First-principles data

According to HLE17, 4Hc-TaSe2 ((0001) biaxial strain, ε = +0.5%) has an average DOS within approximately ±0.4 eV of the Fermi level of 0.716 states/eV per atom. According to GGA-PBEsol, BaHfAs2O8 (#164) (in the BaHfP2O8 lattice) has a threshold energy for strong absorption (10 per micrometer) of 5.288 eV, a power reflection coefficient at 589 nm of 10.14 %, an optical constant n at 589 nm of 1.934, a k at 589 nm of 0.000, an optical constant n at 193 nm of 2.357 and a k at 193 nm of 0.693. According to r²SCAN, RuCo2IrRh2Al6 (Fmm2) has an average volume per atom of 12.6 Å³/atom. According to PET-MAD-S 1.6 (machine-learned potential), RbYO2 (#194) (at p = 10 GPa) has an isotropic shear modulus μ (Hill approximation) of 54.63 GPa, a VRH-averaged elastic modulus E of 142.5 GPa, an elastic stiffness constant C11 of 225.5 GPa, an elastic stiffness constant C12 of 85.21 GPa, an elastic stiffness constant C13 of 72.24 GPa and an elastic stiffness constant C33 of 187.2 GPa. According to GAM, Li3Sc3Pd2PtSi3 (#44) has a formation energy from the elements of -0.54 eV/atom. At the HSE level, MgZnHg4S6 (#8) shows a formation energy from the elements of -0.55 eV/atom. At the PBEsol+DMFT level, CoPd5 (#155) shows a largest paramagnetic-state d-shell local moment at long times of 1.926 Bohr magnetons and a highest instantaneous on-site magnetic moment of the d electrons of 2.046 Bohr magnetons. At the GGA-PBEsol level, SnGe5Se3TeS2 (#8) shows a lattice parameter a of 13.53 Å, a b-axis length of 3.963 Å, a cell parameter along the c axis of 11.37 Å, a calculated density of 5.598 g/cm3, an average nearest-neighbour interatomic distance of 2.623 Å and a ∠(a, c) of the conventional cell of 117.6 degrees. At the GFN1-xTB (tight binding) level, ZrSe3 (#11) (-0.8% uniaxial deformation along [001]) (remark: doubtful: it relaxed to a cell whose proportions differ from the given one's by over 8%) shows an average volume per atom of 21.9 Å³/atom. In the lab, unstrained ZrSe3 (P21/m) shows a volume of 23.74 Å³/atom (diffraction). According to HSE, Cd2Hg4Se3S3 (#1) ((010) biaxial strain, ε = +1%) has a calculated min. direct gap of 0.590 eV, a strain energy of 1.380 meV per atom and a mean in-plane stress σ∥ (positive = tensile) of 0.935 GPa. According to rSCAN, LiIn2S3I (Cm) (on the lattice of LiIn2Se3I) has a calculated min. direct gap of 1.674 eV. According to GGA-PBEsol, SrZrSO6 (#149) has a conduction-band effective mass of 0.60 m_e. At the r²SCAN level, ScPdCu3Ni (#160) ((0001) biaxial strain, ε = +1%) shows an average DOS within approximately ±0.2 eV of the Fermi level of 0.430 states/eV per atom, a strain energy of 2.095 meV per atom and a mean in-plane stress σ∥ (positive = tensile) of 2.510 GPa. According to GGA-PBEsol, K3Rb3H4Cl2 (C2) (remark: doubtful) has a mh* (harmonic average over directions) of 2.343 m_e. At the HSE level, PtSCl2 (P-1) shows a calculated band gap of 2.84 eV. At the HSE level, Fe5CoRh2 (#139) ((001) biaxial strain, ε = -2.25%) shows a magnetization M of 2.40 μB per atom. At the HSE03 level, Au2CuAlTe4 (#39) (at p = 1.5 GPa) shows a calculated band gap of 0.00 eV. According to HSE, Mg2PbZnTe4 (#6) (+1% uniaxial deformation along [100]) has a threshold energy for strong absorption (10 per micrometer) of 2.497 eV, a power reflection coefficient at 589 nm of 27.85 %, an optical constant n at 589 nm of 3.235, a k at 589 nm of 0.025, an optical constant n at 193 nm of 1.685 and a k at 193 nm of 2.151. According to r²SCAN+D3(BJ), C8H10 (#61) ((100) biaxial strain, ε = -3%) (remark: doubtful: two programs disagree under rVV10) has an average volume per atom of 8.9 Å³/atom. Experiment gives unstrained C8H10 (Pbca) a volume of 9.77 Å³/atom (150 K, diffraction). According to TASK, Ga4SbBi3 (#215) has a power reflection coefficient at 589 nm of 40.60 %, a k at 589 nm of 1.859, an optical constant n at 193 nm of 0.952 and a k at 193 nm of 2.388. According to r²SCAN, TiMo5 (#65) has a B0 of 244 GPa. At the GGA-PBEsol level, Ni4In (#74) (remark: without LO-TO splitting) shows a highest optical phonon frequency at Γ of 309 cm-1. According to rVV10, C12H8O4S4 (#20) (remark: doubtful) has a mh* (harmonic average over directions) of 8.529 m_e. According to optPBE-vdW, TiNbAl6 (#67) (at p = 8 GPa) has an average DOS within approximately ±0.4 eV of the Fermi level of 0.306 states/eV per atom.